When strontium aluminum silicide (SrAlSi) (I41md) (on the lattice of SrGaSi) is calculated with DFT-HSE06, the calculated bandgap energy is 0.00 eV. Measurements on unstrained SrAlSi (phase not stated) find a band gap of 0 eV (a metal, no gap).
We ran DFT-r2SCAN on LuB2C2 (P4/mbm) and found that its mass density is 7.561 g/cm^3, its mean nearest-neighbour distance is 1.734 Å, its lattice constant a is 5.302 Å, its lattice constant c is 3.447 Å and its mean bond length between the Lu site and its 16 nearest neighbours is 2.658 Å. When LuB2C2 (P4/mbm) is measured, a = 5.321, c = 3.447 Å (neutron powder diffraction).
When PbBaBO3Br (P3) is calculated with DFT-r2SCAN, the average ε_∞ is 3.138, the long-wavelength refractive index n_∞ averaged over polarisation directions is 1.771 and the linear birefringence (e-ray index minus o-ray index) is -0.025.
We ran DFT-HSE06 on MoRu3Co2 (P-6m2) and found that its calculated bandgap energy is 0.00 eV.